F6Ge4S (space group R3) was studied in N12-SX, where its calculated smallest direct gap equals 4.359 eV.
Within PET-OMAD-S (machine-learned potential), Ta2O5 (space group Pmmn) (-1.6% biaxial strain in the (100) plane) is found to have a volume of 13.5 Å³/atom. As measured, unstrained Ta2O5 (Pmmm) has a volume of 12.73 Å³/atom (diffraction).
BaSrZnAg intermetallic (space group F-43m) was studied in HSE, where its elastic constant C44 equals 14.30 GPa, its Poisson's ratio (Hill average) equals 0.252, its longitudinal speed of sound in a polycrystal equals 2.842 km/s, its transverse speed of sound in a polycrystal equals 1.636 km/s and its elastic Debye temperature equals 168.3 K.
YNi2Al3 intermetallic (space group P6/mmm) was studied in MACE-MPA-0 (machine-learned potential), where its energy of formation equals -0.65 eV/atom.